Calculated properties

When the (10-10) surface of LiRhSe2 (space group P-3m1) (16.3 Å film) is calculated with HSE, the calculated smallest direct gap is 0.816 eV.

We ran r2SCAN+rVV10 on MoSeTe (space group Imm2) and found that its calculated smallest direct gap is 1.149 eV.

We ran PBE0@PBE on a sheet of 6H-PbI2 (space group P3m1) (1 layer) and found that its calculated smallest direct gap is 4.309 eV. As measured, PbI2 (R-3m) has a band gap of 2.98 eV (film, 1 layer, scanning tunnelling spectroscopy).

When a (11-20) slab of indium gallium aluminum oxide InGa2AlO6 (space group R-3) (5.2 Å thin film) is calculated with HSE, the calculated smallest direct gap is 3.730 eV.

We ran HSE on a film with its surfaces parallel to the (110) planes of MgGeO3 (~8 Å thick, outermost O replaced by S) and found that its calculated smallest direct gap is 1.798 eV.

We ran HSE06+D3 on a 2D sheet of SnZrS3Se (space group Cm) (2-layer-thick film) and found that its calculated smallest direct gap is 1.570 eV.

When a 2D sheet of BiSBr (space group P21/m) (2-layer-thick film) is calculated with HSE06+D3, the calculated smallest direct gap is 2.795 eV. As measured, BiSBr (Pnma) has a smallest direct gap of 1.97 eV (nanostructure, diffuse reflectance).

When a (010) slab of magnesium cadmium mercury selenide Mg2CdHgSe4 (space group Cm) (8.6 Å thin film) is calculated with HSE, the calculated smallest direct gap is 2.571 eV.

We ran r²SCAN on the (010) surface of Cs2CaClI3 (space group Immm) (15.1 Å film) and found that its calculated smallest direct gap is 4.403 eV.

When Si (space group C2/m) is calculated with HISS, the calculated smallest direct gap is 1.507 eV. In experiments on Si (crystalline silicon, Fd-3m), the smallest direct gap is 3.35 eV (E0' transition).

We ran PBEsol+D3 on a (010) slab of calcium gold bismuth selenide CaAuBiSe3 (space group P21/m) (8.1 Å thin film) and found that its calculated smallest direct gap is 1.236 eV.

We ran r2SCAN+D3(BJ) on a sheet of In4Se3S (space group Pm) (2 layers) and found that its calculated smallest direct gap is 1.593 eV.

We ran PBEsol+D3(BJ) on SnGeSSe3 (space group Cm) (remark: doubtful: the gap is so narrow that the bands may be crossed or inverted) and found that its calculated smallest direct gap is 0.229 eV.

When Nb3SBr7 (space group P3m1) is calculated with HSE06+D3(BJ), the calculated smallest direct gap is 1.636 eV.

When a (11-20) slab of indium scandium oxide InScO3 (space group R3m) (6.8 Å thin film) is calculated with HSE, the calculated smallest direct gap is 4.025 eV.

When a (110) slab of indium tin antimonide InSn2Sb (space group I-42d) (4.6 Å thin film) is calculated with LDA (remark: doubtful: the gap is so narrow that the bands may be crossed or inverted), the calculated smallest direct gap is 0.090 eV.